{"compound": "Na2SrSnTe4", "space_group": "I-42m", "method": "HSE06", "formation energy per atom [eV/atom]": -0.97}
{"compound": "KPbIrH6", "space_group": "F-43m", "method": "r2SCAN", "formation energy per atom [eV/atom]": -0.21}
{"compound": "BaAsF", "space_group": "Cmcm", "system": "+2% biaxial strain in the (001) plane, other dimensions held", "method": "r2SCAN", "elastic strain energy [meV/atom]": 6.355, "mean in-plane normal stress in the tension-positive convention [GPa]": 2.028}
{"compound": "NaAg3ZrSe4", "space_group": "P-43m", "method": "evGW0@r²SCAN", "calculated VBM–CBM gap [eV]": 2.20}
{"compound": "SiBiSe3", "space_group": "P-31m", "method": "PET-OMAD-S+D3(BJ) (machine-learned potential)", "elastic tensor component C44 [GPa]": 14.65, "polycrystalline Poisson's ratio ν (Hill average)": 0.291}
{"compound": "Ga2Se2Te", "space_group": "I4_1md", "system": "-4.5% biaxial strain in the (110) plane", "method": "PET-MAD-S 1.6 (machine-learned potential)", "min. optical phonon freq. at Γ (imag. as negative) [cm-1]": 48.26}
{"compound": "Co2C", "space_group": "Pnnm", "method": "PBEsol", "volume per atom [Å³/atom]": 8.8, "expt.": "volume = 9.38 Å³/atom (diffraction)"}
{"compound": "NaLiTiTeO6", "space_group": "R3", "method": "MACE-MPA-0 (machine-learned potential)", "elastic tensor component C44 [GPa]": 15.00, "maximum zone-centre phonon frequency ω_max of the modelled cell [cm-1]": 659.5, "E_mix (ref. Na2TiTeO6 and Li2TiTeO6, both R3) [meV/atom]": 1.490, "polycrystalline Poisson's ratio ν (Hill average)": 0.233, "vL (polycrystal) [km s⁻¹]": 4.777, "transverse elastic wave velocity in the polycrystal [km s⁻¹]": 2.818}